First-principles data

BaCaTi2O6 (space group I-42m); rigid-ion Morse (force field) (remark: doubtful); G_VRH 95.36 GPa; isotropic Young's modulus in the Voigt–Reuss–Hill (VRH) scheme 240.7 GPa; ν (Hill average) 0.262; aggregate compressional wave velocity V_P 7.656 km s⁻¹; aggregate shear-wave velocity V_S 4.349 km s⁻¹; θ_D^el 626.0 K
cubic KBaHfNbO6 (space group No. 216); MACE-MPA-0 (machine-learned potential); G_VRH 98.06 GPa; isotropic Young's modulus in the Voigt–Reuss–Hill (VRH) scheme 244.8 GPa; elastic constant C11 315.3 GPa; elastic constant C12 85.08 GPa; elastic constant C44 88.10 GPa; ν (Hill average) 0.248
TiTaNbC3 (space group P3m1); MACE-MPA-0 (machine-learned potential); G_VRH 203.8 GPa; isotropic Young's modulus in the Voigt–Reuss–Hill (VRH) scheme 504.0 GPa; elastic constant C11 575.3 GPa; elastic constant C12 173.0 GPa; elastic constant C13 204.4 GPa; elastic constant C33 552.9 GPa
tetragonal CaSrHf2O6 (space group No. 123), external pressure of 3 GPa; PET-OMat-S (machine-learned potential); G_VRH 93.32 GPa; isotropic Young's modulus in the Voigt–Reuss–Hill (VRH) scheme 238.1 GPa; elastic constant C11 370.1 GPa; elastic constant C12 81.40 GPa; elastic constant C13 79.37 GPa; elastic constant C33 372.3 GPa
tetragonal CGeSi14 (space group No. 115); PET-OMat-S (machine-learned potential); G_VRH 61.57 GPa; isotropic Young's modulus in the Voigt–Reuss–Hill (VRH) scheme 150.7 GPa; elastic constant C11 181.7 GPa; elastic constant C12 30.89 GPa; elastic constant C13 60.00 GPa; elastic constant C33 154.1 GPa
MgMnC2O6 (space group R-3); PET-OMat-S (machine-learned potential); G_VRH 52.44 GPa; isotropic Young's modulus in the Voigt–Reuss–Hill (VRH) scheme 133.5 GPa; elastic constant C11 211.9 GPa; elastic constant C12 70.09 GPa; elastic constant C13 57.42 GPa; elastic constant C33 122.1 GPa
tetragonal NbP (space group No. 109); optB88-vdW; G_VRH 100.8 GPa; isotropic Young's modulus in the Voigt–Reuss–Hill (VRH) scheme 255.7 GPa; elastic constant C11 322.6 GPa; elastic constant C12 135.9 GPa; elastic constant C13 124.6 GPa; elastic constant C33 251.3 GPa; vs observed: C11 350 GPa (tetragonal non-centrosymmetric, single crystal, 77 K, ultrasound pulse-echo), C33 280 GPa (tetragonal, 1.8 K, ultrasound pulse-echo with density)
SnPbSi6 (space group R3m), on the lattice of SnGeSi6; LDA; G_VRH 47.29 GPa; isotropic Young's modulus in the Voigt–Reuss–Hill (VRH) scheme 122.9 GPa; elastic constant C11 174.1 GPa; elastic constant C12 74.48 GPa; elastic constant C13 60.90 GPa; elastic constant C33 179.6 GPa
Bi4As (space group I4/mmm); PBE; G_VRH 14.42 GPa; isotropic Young's modulus in the Voigt–Reuss–Hill (VRH) scheme 36.17 GPa; elastic constant C11 38.94 GPa; elastic constant C12 14.09 GPa; elastic constant C13 17.86 GPa; elastic constant C33 44.65 GPa
GaAs; MACE-MPA-0 (machine-learned potential); G_VRH 33.22 GPa; isotropic Young's modulus in the Voigt–Reuss–Hill (VRH) scheme 85.07 GPa; relative energy vs. the wurtzite polymorph 0.04 meV/atom; vs observed: shear modulus 47 GPa (polycrystal, 298 K), Young's modulus 117 GPa
CsCl-type TlI (space group Pm-3m); PET-MAD-S 1.6 (machine-learned potential); G_VRH 8.77 GPa; isotropic Young's modulus in the Voigt–Reuss–Hill (VRH) scheme 22.58 GPa; elastic constant C11 34.51 GPa; elastic constant C12 9.31 GPa; elastic constant C44 6.85 GPa; ν (Hill average) 0.287
alpha-quartz SiO2 (space group P3221); r2SCAN; G_VRH 43.80 GPa; isotropic Young's modulus in the Voigt–Reuss–Hill (VRH) scheme 94.92 GPa; elastic constant C11 85.79 GPa; elastic constant C12 8.86 GPa; elastic constant C13 12.12 GPa; vs observed: shear modulus 45 GPa (quartz), Young's modulus 76 GPa (quartz, single crystal, whisker, along whisker axis), C11 86 GPa (quartz, single crystal, adiabatic), C12 7.04 GPa (α-quartz, single crystal, constant electric field), C13 12.4 GPa (α-quartz, single crystal)
tetragonal MnSe (space group No. 119); PBE+U; G_VRH 13.59 GPa; isotropic Young's modulus in the Voigt–Reuss–Hill (VRH) scheme 37.11 GPa; maximum spin magnetic moment on a single atom 4.585 μ_B; ν (Hill average) 0.365; aggregate compressional wave velocity V_P 3.945 km s⁻¹; aggregate shear-wave velocity V_S 1.818 km s⁻¹
Al5Co2MnPtIr (space group Pm); PET-OMat-S (machine-learned potential); G_VRH 83.49 GPa; isotropic Young's modulus in the Voigt–Reuss–Hill (VRH) scheme 215.9 GPa; ν (Hill average) 0.293; aggregate compressional wave velocity V_P 5.622 km s⁻¹; aggregate shear-wave velocity V_S 3.044 km s⁻¹; θ_D^el 432.2 K
tetragonal Pb3SnSeTe3 (space group No. 123); PBEsol; G_VRH 28.16 GPa; isotropic Young's modulus in the Voigt–Reuss–Hill (VRH) scheme 70.67 GPa; elastic constant C11 85.63 GPa; elastic constant C12 53.74 GPa; elastic constant C13 6.11 GPa; elastic constant C33 129.0 GPa
cubic MoO3 (space group No. 221), constrained to the ReO3 lattice; r2SCAN; G_VRH 126.2 GPa; isotropic Young's modulus in the Voigt–Reuss–Hill (VRH) scheme 324.8 GPa; elastic constant C12 60.24 GPa; elastic constant C44 66.52 GPa; aggregate shear-wave velocity V_S 5.309 km s⁻¹